## Hf4Os5Sn (R-3m)
HSE06 results
computed lowest direct bandgap: 1.39 eV

## LiCrO2 (Fd-3m)
HSE06 results
computed lowest direct bandgap: 4.99 eV
calculated density: 4.37 g/cc

## SnF2 (P41)
HSE06+D3 results
computed lowest direct bandgap: 4.96 eV
calculated density: 4.02 g/cc
experiment: SnF2 (C2/c): density 4.85 g/cm³ (293 K)

## Cs2CoMnCl6 (P-3m1)
r2SCAN+U+rVV10 results
computed lowest direct bandgap: 2.74 eV

## Cd2ClF3 (Cmcm)
HSE06 results
computed lowest direct bandgap: 4.57 eV
calculated density: 5.00 g/cc
formation energy ΔEcp relative to the most competing phases: 31 meV atom⁻¹

## alpha-PbO (P4/nmm)
HSE06+D3 results
computed lowest direct bandgap: 3.31 eV
calculated density: 9.69 g/cc
formation energy ΔEcp relative to the most competing phases: -173 meV atom⁻¹
experiment: smallest direct gap 2.84 eV (300 K, optical absorption), density 9.35 g/cm³ (litharge (tetragonal))

## BaAl2O4 (P6322)
r2SCAN results
computed lowest direct bandgap: 4.69 eV
experiment: BaAl2O4 (P63): optical gap 6.5 eV (roughly, at 10 K, by ultraviolet excitation spectroscopy, on a powder)

## LaAgNb2O7 (I-4m2)
HSE06 results
computed lowest direct bandgap: 2.63 eV